C49-titanium disilicide, +1.5% uniaxial strain parallel to [001] | r²SCAN+D3(BJ)-ATM | cell volume per atom 14.1 Å³ per atom; vs lab value: unstrained TiSi2 (Fddd): volume = 14.14 Å³/atom (diffraction)
tetragonal Zn3LiZr4 in P4/mmm | PET-OMat-S (machine-learned potential) (remark: without LO-TO splitting) | top zone-centre optical mode 397 cm⁻¹
BaCuAlSi2 in I-4m2, +1.6% uniaxial strain along [001], other dimensions held | N12-SX | calculated band-gap energy 0.00 eV
rhombohedral Y2B in R-3m, keeping the Y2C lattice | HSE06 hybrid DFT | density of states within about 0.2 eV of the Fermi energy 1.179 states/eV per atom | ⟨vF⟩ 2.440 10⁵ m/s
orthorhombic TiGeO4 in Cmmm | DFT (PBEsol) (remark: without LO-TO splitting) | top zone-centre optical mode 799 cm⁻¹
monoclinic AuAgPt8 in P2/m | EAM (force field) | bulk modulus 224 GPa
trigonal GaGeIO6 in P312, keeping the GaPbIO6 lattice | HLE17 | calculated band-gap energy 2.10 eV
orthorhombic GaInLi2Ag4 in Cmmm, keeping the Ag4Zn2InGa lattice | r2SCAN meta-GGA | lowest zone-center optical phonon frequency (negative if imaginary) 49.72 cm⁻¹
SrCaNI in R-3m | r2SCAN meta-GGA | cell volume per atom 24.8 Å³ per atom
Ti6Ru2CoNiCu2 in I4mm | r2SCAN meta-GGA | cell volume per atom 13.9 Å³ per atom
tetragonal ZrCu4Te4 in I-42m | PET-OMAD-S (machine-learned potential) | lowest zone-center optical phonon frequency (negative if imaginary) 57.74 cm⁻¹
rhombohedral HgPb4STe4 in R-3m | HSE06 hybrid DFT | calculated direct band gap 0.966 eV